| Crystal | Space group | Case | Method | Remark | Result | lab value |
|---|---|---|---|---|---|---|
| Al3 Pd2 Y1 | P6/mmm | - | r2SCAN meta-GGA | - | ρλ along the c-axis 12.90 10⁻¹⁶ Ω m² | - |
| Cu1 In1 Mg1 S4 Zn1 | I-4 | sheared by +6.75% between the [001] and [110] axes | DFT-LDA | - | elastic strain energy 11.33 meV atom⁻¹; shear stress τ 2.634 GPa | - |
| Ag1 C4 K3 N4 | R3c | - | DFT (PBEsol) | - | softest optical mode frequency at q = 0 (negative if unstable) 35.89 cm^-1; mean electronic dielectric constant ε$_∞$ 2.525; orientationally averaged refractive index in the long-wavelength limit 1.589; birefringence (n$_e$ − n$_o$) -0.010 | - |
| Ge1 Si2 Y2 | Immm | - | HSE06 hybrid DFT | - | cell volume per atom 20.6 Å3/atom | - |
| beta-barium hexafluorozirconate | - | ε$_{biax}$ = +3% in the (001) plane, all other strains zero | DFT (PBEsol) | - | elastic strain energy 14.85 meV atom⁻¹; mean in-plane stress σ$_∥$ (positive = tensile) 4.954 GPa | - |
| LaAlF6 | Fm-3m | - | DD-r²SCANH | - | calculated minimum vertical band gap 13.09 eV | - |
| SrCaSn2N4 | P4mm | - | DFT (PBEsol) | - | formation enthalpy -0.36 eV per atom | - |
| HfZn2Ge | P4/mmm | - | r2SCAN meta-GGA | - | phonon-limited in-plane resistivity ρ$_{ab}$ at room temperature 12.04 μΩ-cm; 300 K lattice-scattering resistivity along c 14.88 μΩ-cm; λ 0.452; average distance an electron travels between collisions at room temperature 9.228 nm | - |
| Mg3 Rh4 Ti1 | P4/mmm | - | r2SCAN meta-GGA | - | cell volume per atom 14.6 Å3/atom | - |
| AgHg2AlSe4 | I-42m | - | r2SCAN meta-GGA | without LO-TO splitting | highest-frequency Γ mode without LO–TO splitting 342 cm^-1 | - |
| ordered Zr$_{0.5}$Ti$_{0.5}$Si | Pmn2$_1$ | - | r2SCAN meta-GGA | - | cell volume per atom 16.2 Å3/atom | - |
| FrKI2 | R-3m | - | DFT (PBEsol) | - | CBM effective mass 0.31 m0 | - |
| Au6Sn2Bi3Sb | Amm2 | - | DFT (PBEsol) | - | formation enthalpy -0.05 eV per atom | - |
| Pb4SnTe5 | R-3m | - | DFT (PBEsol) | without LO-TO splitting | highest-frequency Γ mode without LO–TO splitting 127 cm^-1 | - |
| MnRh2Al3 | P4/mmm | +1% biaxial strain in the (110) plane | MACE-MPA-0 (machine-learned potential) | - | elastic strain energy 2.262 meV atom⁻¹; mean in-plane stress σ$_∥$ (positive = tensile) 2.665 GPa | - |
| As1 In3 N2 | P3m1 | - | r2SCAN meta-GGA | - | cell volume per atom 19.2 Å3/atom | - |
| Mg2Ag4Si2Se5S3 | P1 | - | DFT (PBEsol) | - | CBM effective mass 0.16 m0 | - |
| Al6 As3 Ga1 P4 | R3m | under biaxial strain of -1% in the (11-20) plane | r²SCANh | - | calculated bandgap 2.04 eV | - |
| Mg1 O4 Ru1 | Pnc2 | - | revTPSS | doubtful: it includes the strain energy of another functional's geometry | formation enthalpy -1.37 eV per atom | - |
| ZnSe (zinc selenide) | R3m | - | r2SCAN meta-GGA | - | cell volume per atom 22.7 Å3/atom | ZnSe (F-43m): volume = 22.76 Å³/atom (diffraction) |
| Co4SnGe7 | P-43m | - | r2SCAN meta-GGA | - | cell volume per atom 15.3 Å3/atom | - |
| Al9 Mo2 W1 | Fmmm | - | SCAN | - | DOS near E$_F$ (about ±0.4 eV) 0.398 states/eV per atom | - |
| Ge1 Hf1 N4 Sn2 | Cm | - | DFT (PBEsol) | - | CBM effective mass 0.49 m0 | - |
| HfTa2CN2 | Immm | - | DFT (PBEsol) | - | formation enthalpy -1.19 eV per atom | - |